{"formula": "In1 Mn3 Ti6 Tl2", "sg": "Cmmm, no. 65", "xc": "r2SCAN", "volume [Å³/atom]": 16.2}
{"formula": "Cu2Si", "sg": "P-62m", "xc": "r2SCAN+rVV10", "volume [Å³/atom]": 11.9}
{"formula": "Ca1 O1", "xc": "PET-OMAD-S (machine-learned potential)", "volume [Å³/atom]": 13.5, "experiment": "volume 13.92 Å³/atom (300 K, diffraction)"}
{"formula": "Ba3 Ca1 Fe2 O9", "sg": "P-3m1, no. 164", "xc": "r2SCAN", "remark": "not the ground state", "volume [Å³/atom]": 13.1}
{"formula": "ordered Al0.5Ga1.5Se3", "sg": "P1, no. 1", "xc": "r2SCAN", "volume [Å³/atom]": 25.4}
{"formula": "In1 N3 Sc2", "sg": "P-3m1, no. 164", "case": "at 2 GPa", "xc": "PET-MAD-S 1.6+D3(BJ) (machine-learned potential)", "volume [Å³/atom]": 11.4}
{"formula": "As6 Ga7 N1", "sg": "I-4m2, no. 119", "xc": "PBEsol", "volume [Å³/atom]": 20.7}
{"formula": "Pb7 Sn3", "sg": "C2/m, no. 12", "case": "-2% biaxial strain in the (001) plane", "xc": "PET-OMAD-S (machine-learned potential)", "volume [Å³/atom]": 28.6}
{"formula": "Ge1 Mg2 Pd2 Sn3 Sr2", "sg": "C2, no. 5", "xc": "PBEsol", "volume [Å³/atom]": 23.4}
{"formula": "K1 N3", "sg": "R-3m, no. 166", "xc": "HSE06", "volume [Å³/atom]": 20.9, "experiment": "K1 N3 (I4/mcm): volume 16.62 Å³/atom (diffraction)"}
{"formula": "As1 Ba4 Bi1 O8", "sg": "Cmmm, no. 65", "case": "+1.5% uniaxial strain along [100]", "xc": "HSE06", "volume [Å³/atom]": 16.7}
{"formula": "Cu2 Ir1", "sg": "C2/m, no. 12", "xc": "optB88-vdW", "volume [Å³/atom]": 13.0}
{"formula": "Si", "sg": "Ia-3, no. 206", "xc": "vdW-DF2", "volume [Å³/atom]": 19.8, "experiment": "volume 18.26 Å³/atom (diffraction)"}
{"formula": "In2 Ni1 Pd1 Zn2 Zr2", "sg": "P-4m2, no. 115", "xc": "r2SCAN+rVV10", "volume [Å³/atom]": 16.9}
{"formula": "Al5 Ru1", "sg": "P-3m1, no. 164", "xc": "PBEsol", "volume [Å³/atom]": 15.4}
{"formula": "S2 Sn1", "sg": "Pnnm, no. 58", "xc": "HSE06", "volume [Å³/atom]": 26.6}
{"formula": "Ir1 Na1 S2", "sg": "R-3m, no. 166", "xc": "vdW-DF3-opt1", "volume [Å³/atom]": 17.6}
{"formula": "Au1 Zn4 Zr1", "sg": "P6/mmm, no. 191", "xc": "SevenNet-l3i5 (machine-learned potential)", "volume [Å³/atom]": 16.3}
{"formula": "Cd5 Mg1 S4 Se2", "sg": "Pmm2, no. 25", "xc": "r2SCAN", "volume [Å³/atom]": 26.0}
{"formula": "Cd2SnSiSb4", "sg": "I-42m", "xc": "r2SCAN", "volume [Å³/atom]": 32.6}
{"formula": "Co3 Hf1 In3 Zn3 Zr2", "sg": "Imm2, no. 44", "case": "+0.5% biaxial strain in the (001) plane", "xc": "r2SCAN", "volume [Å³/atom]": 16.1}
{"formula": "Cd4 Mg2 Se5 Te1", "sg": "P3m1, no. 156", "case": "at 0.5 GPa", "xc": "r2SCAN", "volume [Å³/atom]": 28.8}
{"formula": "Ag1 La1 O2", "sg": "R-3m, no. 166", "xc": "MS2", "volume [Å³/atom]": 19.2}
{"formula": "S1 Se1 Si1", "sg": "Cmmm, no. 65", "case": "at 8 GPa", "xc": "rev-vdW-DF2", "volume [Å³/atom]": 19.6}
{"formula": "Ba5 S1 Se1 Te3", "sg": "Cm, no. 8", "xc": "r2SCAN", "volume [Å³/atom]": 40.2}
{"formula": "Ba2 S3", "sg": "Cmc2_1, no. 36", "xc": "SevenNet-l3i5 (machine-learned potential)", "volume [Å³/atom]": 30.8}
{"formula": "Sr4ZrPb3O12", "sg": "P-1", "case": "+1.6% biaxial strain in the (010) plane", "xc": "CHGNet 0.3.0 (machine-learned potential)", "volume [Å³/atom]": 15.3}
{"formula": "Al3 As1 N1 P1", "sg": "P3m1, no. 156", "case": "+2% uniaxial strain along [1-100]", "xc": "PBEsol", "volume [Å³/atom]": 17.7}
{"formula": "Pd6 Sc4 Ti1 V1", "sg": "C2/m, no. 12", "xc": "PET-OMat-S (machine-learned potential)", "volume [Å³/atom]": 17.4}
{"formula": "GaSb", "sg": "Fm-3m", "xc": "r2SCAN", "volume [Å³/atom]": 23.6}
{"formula": "Ag4 Al1", "sg": "Immm, no. 71", "xc": "GAM", "volume [Å³/atom]": 18.0}
{"formula": "Mg1 Pb2 S1 Sn1 Te3", "sg": "Pm, no. 6", "xc": "r2SCAN+rVV10", "volume [Å³/atom]": 30.5}